Formula, Space group, measured, Functional, Result
BaCaPd, "Pmma, no. 51", -, r2SCAN+rVV10, free-carrier plasma energy without interband screening 2.00 eV; lowest of the three principal unscreened plasma energies 1.89 eV; ħω of the lowest plasmon 7.36 eV; −ε′/ε″ (633 nm) 0.36; solar absorptance α_s (opaque) 44 %; T_vis of a 10 nm film 42 %
SrPdZn2Sn, Imm2, -, r2SCAN, free-carrier plasma energy without interband screening 4.86 eV; lowest of the three principal unscreened plasma energies 4.65 eV; ħω of the lowest plasmon 11.48 eV; −ε′/ε″ (633 nm) 0.21; solar absorptance α_s (opaque) 38 %; T_vis of a 10 nm film 25 %
LaMg5Ni, "Cmcm, no. 63", -, r2SCAN, free-carrier plasma energy without interband screening 2.92 eV; lowest of the three principal unscreened plasma energies 1.91 eV; ħω of the lowest plasmon 11.39 eV; −ε′/ε″ (633 nm) 0.50; solar absorptance α_s (opaque) 32 %; T_vis of a 10 nm film 21 %
SrPd4As2, "Cmmm, no. 65", -, r2SCAN, free-carrier plasma energy without interband screening 4.27 eV; lowest of the three principal unscreened plasma energies 4.06 eV; ħω of the lowest plasmon 12.44 eV; −ε′/ε″ (633 nm) 0.08; solar absorptance α_s (opaque) 43 %; T_vis of a 10 nm film 36 %
LaNi3ZnAl, "P2/m, no. 10", -, r2SCAN, free-carrier plasma energy without interband screening 4.39 eV; lowest of the three principal unscreened plasma energies 4.13 eV; ħω of the lowest plasmon 13.10 eV; −ε′/ε″ (633 nm) 0.36; solar absorptance α_s (opaque) 36 %; T_vis of a 10 nm film 28 %
Y2Pd3Pt3, "Pmmm, no. 47", -, r2SCAN, free-carrier plasma energy without interband screening 4.85 eV; lowest of the three principal unscreened plasma energies 4.45 eV; ħω of the lowest plasmon 8.55 eV; solar absorptance α_s (opaque) 47 %; T_vis of a 10 nm film 14 %; width of the hyperbolic frequency range 0.00 eV
Ca2Au6In, "P-3m1, no. 164", -, r2SCAN, free-carrier plasma energy without interband screening 5.04 eV; lowest of the three principal unscreened plasma energies 3.61 eV; ħω of the lowest plasmon 9.34 eV; −ε′/ε″ (633 nm) 1.1; solar absorptance α_s (opaque) 27 %; T_vis of a 10 nm film 32 %
Cu2ZnGaS4, "I-42m, no. 121", -, r2SCAN, free-carrier plasma energy without interband screening 2.72 eV; lowest of the three principal unscreened plasma energies 2.48 eV; ħω of the lowest plasmon 1.45 eV; energy width of the transparent range above the plasmon 0.47 eV; solar absorptance α_s (opaque) 70 %; T_vis of a 10 nm film 91 %
SrMgSi2, "Pnma, no. 62", -, r2SCAN, free-carrier plasma energy without interband screening 2.30 eV; lowest of the three principal unscreened plasma energies 1.80 eV; ħω of the lowest plasmon 13.32 eV; solar absorptance α_s (opaque) 56 %; T_vis of a 10 nm film 30 %; width of the hyperbolic frequency range 0.00 eV
Pt5Cu3, P1, -, r2SCAN, free-carrier plasma energy without interband screening 3.52 eV; lowest of the three principal unscreened plasma energies 2.95 eV; −ε′/ε″ (633 nm) 0.73; solar absorptance α_s (opaque) 28 %; T_vis of a 10 nm film 19 %; width of the hyperbolic frequency range 0.00 eV
MgInGa, "P-62m, no. 189", -, r2SCAN, free-carrier plasma energy without interband screening 5.95 eV; lowest of the three principal unscreened plasma energies 4.92 eV; ħω of the lowest plasmon 12.22 eV; −ε′/ε″ (633 nm) 1.1; solar absorptance α_s (opaque) 19 %; T_vis of a 10 nm film 11 %
Zr6RhIn, R-3, -, r2SCAN, free-carrier plasma energy without interband screening 3.02 eV; lowest of the three principal unscreened plasma energies 2.80 eV; ħω of the lowest plasmon 15.56 eV; −ε′/ε″ (633 nm) 0.26; solar absorptance α_s (opaque) 38 %; T_vis of a 10 nm film 21 %
Ni3InSnSe2, R-3m, -, r2SCAN, free-carrier plasma energy without interband screening 3.72 eV; lowest of the three principal unscreened plasma energies 2.57 eV; ħω of the lowest plasmon 15.57 eV; solar absorptance α_s (opaque) 49 %; T_vis of a 10 nm film 31 %; width of the hyperbolic frequency range 0.00 eV
LaScZn, "P4/nmm, no. 129", -, r2SCAN, free-carrier plasma energy without interband screening 2.58 eV; lowest of the three principal unscreened plasma energies 2.49 eV; ħω of the lowest plasmon 5.95 eV; −ε′/ε″ (633 nm) 0.14; solar absorptance α_s (opaque) 41 %; T_vis of a 10 nm film 22 %
YIrSn, "P-62m, no. 189", -, r2SCAN, free-carrier plasma energy without interband screening 3.43 eV; lowest of the three principal unscreened plasma energies 2.84 eV; ħω of the lowest plasmon 14.99 eV; solar absorptance α_s (opaque) 50 %; T_vis of a 10 nm film 28 %; width of the hyperbolic frequency range 0.00 eV
La2Rh4Ge3Sb, "P-4m2, no. 115", -, r2SCAN, free-carrier plasma energy without interband screening 3.85 eV; lowest of the three principal unscreened plasma energies 2.40 eV; ħω of the lowest plasmon 15.05 eV; −ε′/ε″ (633 nm) 0.13; solar absorptance α_s (opaque) 45 %; T_vis of a 10 nm film 33 %
Mg2CuGa6, "C2/m, no. 12", -, r2SCAN, free-carrier plasma energy without interband screening 7.70 eV; lowest of the three principal unscreened plasma energies 6.41 eV; ħω of the lowest plasmon 13.92 eV; −ε′/ε″ (633 nm) 1.1; solar absorptance α_s (opaque) 19 %; T_vis of a 10 nm film 13 %
1T'-TaTe2, C2/m, "plasma energy 2.83 eV (in the basal plane, 300 K, ab-plane reflectance)", r2SCAN+rVV10, free-carrier plasma energy without interband screening 2.30 eV; lowest of the three principal unscreened plasma energies 1.40 eV; ħω of the lowest plasmon 19.52 eV; solar absorptance α_s (opaque) 56 %; T_vis of a 10 nm film 38 %; width of the hyperbolic frequency range 0.00 eV
Y5Cu4Al, "P4/mmm, no. 123", -, r2SCAN, free-carrier plasma energy without interband screening 3.91 eV; lowest of the three principal unscreened plasma energies 3.13 eV; ħω of the lowest plasmon 12.26 eV; −ε′/ε″ (633 nm) 0.07; solar absorptance α_s (opaque) 43 %; T_vis of a 10 nm film 36 %
YScMgAg, "P4mm, no. 99", -, r2SCAN, free-carrier plasma energy without interband screening 3.68 eV; lowest of the three principal unscreened plasma energies 2.86 eV; ħω of the lowest plasmon 11.36 eV; −ε′/ε″ (633 nm) 0.27; solar absorptance α_s (opaque) 43 %; T_vis of a 10 nm film 36 %
Pd9BiSb2, "P4/mmm, no. 123", -, r2SCAN, free-carrier plasma energy without interband screening 4.32 eV; lowest of the three principal unscreened plasma energies 4.10 eV; ħω of the lowest plasmon 13.99 eV; −ε′/ε″ (633 nm) 0.24; solar absorptance α_s (opaque) 39 %; T_vis of a 10 nm film 17 %
Y2PdGa, "P4/mmm, no. 123", -, r2SCAN, free-carrier plasma energy without interband screening 3.87 eV; lowest of the three principal unscreened plasma energies 3.30 eV; ħω of the lowest plasmon 11.54 eV; −ε′/ε″ (633 nm) 0.15; solar absorptance α_s (opaque) 43 %; T_vis of a 10 nm film 30 %
Sc2MgCrC, "P4/mmm, no. 123", -, r2SCAN, free-carrier plasma energy without interband screening 2.31 eV; ħω of the lowest plasmon 13.99 eV; solar absorptance α_s (opaque) 51 %; T_vis of a 10 nm film 26 %; width of the hyperbolic frequency range 0.00 eV; average imaginary part of the interband relative permittivity (800–2500 nm) 22
CaCuIn2, Cmcm, -, r2SCAN, free-carrier plasma energy without interband screening 4.55 eV; lowest of the three principal unscreened plasma energies 4.22 eV; ħω of the lowest plasmon 11.82 eV; −ε′/ε″ (633 nm) 0.01; solar absorptance α_s (opaque) 39 %; T_vis of a 10 nm film 19 %
Ta4Nb5Au, P4/mmm, -, r2SCAN, free-carrier plasma energy without interband screening 5.60 eV; lowest of the three principal unscreened plasma energies 4.51 eV; ħω of the lowest plasmon 20.24 eV; −ε′/ε″ (633 nm) 0.44; solar absorptance α_s (opaque) 33 %; T_vis of a 10 nm film 26 %
CrNb2Se4, "C2/m, no. 12", -, r2SCAN, free-carrier plasma energy without interband screening 1.24 eV; lowest of the three principal unscreened plasma energies 0.88 eV; ħω of the lowest plasmon 21.17 eV; solar absorptance α_s (opaque) 60 %; T_vis of a 10 nm film 38 %; width of the hyperbolic frequency range 0.00 eV
ThOs2B2, "Fddd, no. 70", -, r2SCAN, free-carrier plasma energy without interband screening 3.35 eV; lowest of the three principal unscreened plasma energies 2.85 eV; ħω of the lowest plasmon 17.62 eV; solar absorptance α_s (opaque) 50 %; T_vis of a 10 nm film 24 %; width of the hyperbolic frequency range 0.00 eV
Ba2Pt4InAs3, "P-4m2, no. 115", -, r2SCAN, free-carrier plasma energy without interband screening 3.76 eV; lowest of the three principal unscreened plasma energies 2.21 eV; ħω of the lowest plasmon 12.51 eV; −ε′/ε″ (633 nm) 0.22; solar absorptance α_s (opaque) 45 %; T_vis of a 10 nm film 36 %
CaAg5, "F-43m, no. 216", -, r2SCAN, free-carrier plasma energy without interband screening 5.87 eV; ħω of the lowest plasmon 5.89 eV; −ε′/ε″ (633 nm) 1.8; solar absorptance α_s (opaque) 23 %; T_vis of a 10 nm film 44 %; average imaginary part of the interband relative permittivity (800–2500 nm) 36
Au3Ge2Sb2, P-1, -, r2SCAN, free-carrier plasma energy without interband screening 7.41 eV; lowest of the three principal unscreened plasma energies 5.94 eV; ħω of the lowest plasmon 15.02 eV; −ε′/ε″ (633 nm) 1.5; solar absorptance α_s (opaque) 16 %; T_vis of a 10 nm film 15 %
YSc2NiCu2Al3, "Amm2, no. 38", -, r2SCAN, free-carrier plasma energy without interband screening 4.16 eV; lowest of the three principal unscreened plasma energies 3.74 eV; ħω of the lowest plasmon 14.59 eV; −ε′/ε″ (633 nm) 0.07; solar absorptance α_s (opaque) 42 %; T_vis of a 10 nm film 27 %
MgPt2Zn2Ga2, "R-3m, no. 166", -, r2SCAN, free-carrier plasma energy without interband screening 6.88 eV; lowest of the three principal unscreened plasma energies 3.58 eV; ħω of the lowest plasmon 15.04 eV; −ε′/ε″ (633 nm) 1.4; solar absorptance α_s (opaque) 28 %; T_vis of a 10 nm film 44 %